Computed values

Q: What does LDA give for CdHg3SeSTe2 [Cm, monoclinic]?
A: The enthalpy of formation is -0.24 eV per atom.

Q: What does r2SCAN give for ZrHfSi$_{2}$ [Pmn2$_{1}$, no. 31] (remark: doubtful: it includes the strain energy of another functional's geometry)?
A: The enthalpy of formation is -0.92 eV per atom.

Task: estimate the r2SCAN result for ThGe2 [Cmcm].
Answer: enthalpy of formation -0.66 eV per atom

Experimentally, BP (F-43m) has a formation enthalpy of -115.5 kJ/mol (298 K, fluorine combustion calorimetry).
Q: What does WC give for zinc-blende BP (remark: doubtful: it includes the strain energy of another functional's geometry)?
A: The enthalpy of formation is -0.44 eV per atom.

Q: What does LDA give for NbSe$_{2}$ [R$\bar{3}$m, no. 166]?
A: The enthalpy of formation is -0.84 eV per atom.

Q: What does PBEsol give for TaMo2ReS4Te4 [Pm] (remark: doubtful: it includes the strain energy of another functional's geometry)?
A: The enthalpy of formation is -0.58 eV per atom.

Task: estimate the PBE result for an ultrathin sheet of Mo$_{3}$Se$_{2}$S$_{4}$.
Answer: enthalpy of formation -0.82 eV per atom

Q: What does PBEsol give for Tl$_{4}$C$_{2}$TeS [R3m, no. 160]?
A: The enthalpy of formation is 0.85 eV per atom.